When Ti2HfPb3O9 (P4mm) is calculated with SevenNet-0 (machine-learned potential), the E_f is -2.43 eV atom⁻¹.

When Fe3Ti3B (Fd-3m) is calculated with DFT (PBE), the E_f is -0.27 eV atom⁻¹.

When MoMn2 (P6_3/mmc) is calculated with LAK (remark: doubtful: it includes the strain energy of another functional's geometry), the E_f is 0.63 eV atom⁻¹.

When SnTl2Co8Sr3 (Pnnm) is calculated with DFT (PBE), the E_f is 0.15 eV atom⁻¹.

We ran r2SCAN meta-GGA on InSb (P4/mmm) (started as P4/mmm) and found that its E_f is 0.15 eV atom⁻¹. Measurements on InSb (cubic, F-43m) find a formation enthalpy of -30.5 kJ/mol, or -0.158 eV/atom (298 K).

We ran DFT (PBE) on Al2CuRu (P4mm) and found that its E_f is -0.48 eV atom⁻¹.

We ran SevenNet-l3i5 (machine-learned potential) on Sn2PbBaO6 (Amm2) and found that its E_f is -1.77 eV atom⁻¹.

When beta-K2CO3 is calculated with MACE-MPA-0 (machine-learned potential), the E_f is -1.93 eV atom⁻¹. As measured, K2CO3 (P21/c) has a formation enthalpy of -1151 kJ/mol (298 K, compiled standard value).